Calculated properties

cubic Ba₂ZrSnO₆ (barium zirconium tin oxide) (Fm3̄m), pressure: 3 GPa
functional: PET-MAD-S 1.6 (machine-learned potential)
volume: 14 Å³/atom

cubic Cs₃SO₄Br (P4̄3m)
functional: vdW-DF2
volume: 30 Å³/atom

trigonal GeSi₅ (P3m1), pressure: 1 GPa
functional: PET-MAD-S 1.6 (machine-learned potential)
volume: 20 Å³/atom

trigonal Sn₃Ge₂Si (P3m1)
functional: PET-OMat-S (machine-learned potential)
volume: 29 Å³/atom

orthorhombic MgHfN₂ (magnesium hafnium nitride) (Pnma)
functional: optB88-vdW
volume: 13 Å³/atom

La2GaGe (Fm-3m)
functional: r²SCAN
volume: 27 Å³/atom

monoclinic InGa₂BSb₃P (Cm)
functional: r2SCAN+D3(BJ)-ATM
volume: 25 Å³/atom

CrB-type YGe, +1.6% biaxial strain parallel to (001)
functional: HSE06
volume: 23 Å³/atom

tetragonal LaZr₂N₃ (lanthanum zirconium nitride) (I4/mmm)
functional: MACE-MPA-0 (machine-learned potential)
volume: 14 Å³/atom

hexagonal Pt₂B₃ (platinum boride) (P6₃/mmc)
functional: r²SCAN
volume: 11 Å³/atom

VSnS3Se (Pm)
functional: rVV10
volume: 22 Å³/atom

monoclinic Cd₃NCl₂I (Pm)
functional: vdW-DF3-opt2
volume: 27 Å³/atom

monoclinic ordered InP₀.₈Sb₀.₂ (Cm), +3% [100] uniaxial strain
functional: r²SCAN
volume: 28 Å³/atom

orthorhombic Os-Au compound OsAu₅ (Cmmm)
functional: r2SCAN+rVV10
volume: 17 Å³/atom

monoclinic C₃FN (P2₁/m)
functional: r2SCAN+rVV10+SOC
volume: 15 Å³/atom

HfTiO4 (P21/m)
functional: PBEsol
volume: 18 Å³/atom

orthorhombic Ti₂MoAlN₂ (titanium molybdenum aluminum nitride) (Imm2)
functional: PBEsol
volume: 12 Å³/atom

InGa2SbN4 (R3m)
functional: PBEsol
volume: 14 Å³/atom

Ca2Ge (Fm-3m)
functional: PET-OMat-S (machine-learned potential)
volume: 31 Å³/atom
experimental value: Ca2Ge (P63mc): volume 31.39 Å³/atom (diffraction)

orthorhombic V-Ni-Pt-Pd compound V₂NiPt₂Pd (Pmm2)
functional: PBEsol
volume: 13 Å³/atom

trigonal VBrCl (P3m1)
functional: r2SCAN+D3(BJ)
remark: not the ground state
volume: 24 Å³/atom

trigonal ordered Ga₀.₅Al₀.₅P (P3m1), +1% [112̄0] uniaxial strain
functional: MACE-MPA-0 (machine-learned potential)
volume: 21 Å³/atom

monoclinic Te₄Sb₃AsCl₄ (Cm)
functional: r2SCAN+D3(BJ)
volume: 31 Å³/atom

AgLi2LaP2 (P-3m1), -1.5% uniaxial strain along [0001]
functional: PBEsol
volume: 17 Å³/atom